Simulation summary

Q: What does SevenNet-0 (machine-learned potential) give for Pb4Te2SSe (space group Pmmm)?
A: The heat of formation is -0.5 eV atom⁻¹.

Q: What does GGA-PBE give for ordered Ga1.5Al0.5O3 (space group R3)?
A: The mean atomic volume is 10 Å3/atom.

Q: What does GGA-PBE give for Ir2MoTaSi2 (space group Pmc2_1) (remark: doubtful)?
A: The mean atomic volume is 15 Å3/atom.

Q: What does BLYP give for FeMnV2 (110) (space group P4/mmm) (6.0 Å slab) (remark: doubtful)?
A: The mean density of states in a window of roughly ±0.2 eV centred on EF is 0.986 states/eV per atom, the near-EF spin polarization is -29.49 % and the largest local magnetic moment (spin contribution) is 1.231 μ_B.

Q: What does EAM (force field) give for the (10-10) surface of TiAl (space group P-3m1) (10.2 Å film)?
A: The γ_surf is 1.1 J m-2.

Task: estimate the MACE-MPA-0 (machine-learned potential) result for AgCuO (space group Cmme).
Answer: bulk modulus 70 GPa

Task: estimate the r²SCAN result for a neutral C vacancy defect (site 5 of 6) in SnSi7C6Ge2 (space group Pm) (32-atom supercell, referenced to the pure elements).
Answer: defect formation enthalpy ΔHf 2.2 eV

Q: What does GGA-PBE give for VIr3 (space group I4/mmm)?
A: The mean density of states in a window of roughly ±0.4 eV centred on EF is 0.804 states/eV per atom.

Task: estimate the r²SCAN result for a neutral Ga antisite on the As site in cubic GaAs (As-rich environment, 32 atoms per supercell) (remark: doubtful: it includes the strain energy of another functional's geometry).
Answer: defect formation enthalpy ΔHf 3.4 eV

Task: estimate the GGA-PBEsol result for a neutral Si vacancy defect (next to 5 Pd and 4 Pt) in PdPtSi (space group Amm2) (supercell of 36 atoms).
Answer: mean density of states in a window of roughly ±0.4 eV centred on EF 0.318 states/eV per atom

Task: estimate the GGA-PBE result for O at the N position (site 2 of 3) in B4N3P (space group Cm) (site fraction 1/12).
Answer: cell spin magnetic moment 1 μ_B and largest local magnetic moment (spin contribution) 0.330 μ_B

Task: estimate the DFT-LDA result for Pb3SiGe2Cl18 (space group R32) (remark: doubtful).
Answer: me* 2.09 mₑ

Task: estimate the GGA-PBEsol result for hexagonal NiSe (10-10) (12.7 Å slab).
Answer: γ_surf 0.7 J m-2

Task: estimate the r2SCAN+D3(BJ) result for a two-dimensional crystal of HfSSe (space group C2/m) (2 ML).
Answer: calculated energy gap 1.0 eV

When Se (P21/c) is measured, the volume is 28.47 Å³/atom (173 K, diffraction).
Q: What does rev-vdW-DF2 give for Se (space group Pbam)?
A: The mean atomic volume is 24 Å3/atom.

Task: estimate the GGA-PBEsol result for Ge substituting for Si (site 1 of 4) in NbZrTi2Si4 (space group Pm) (6.25% Ge).
Answer: mean density of states in a window of roughly ±0.4 eV centred on EF 0.438 states/eV per atom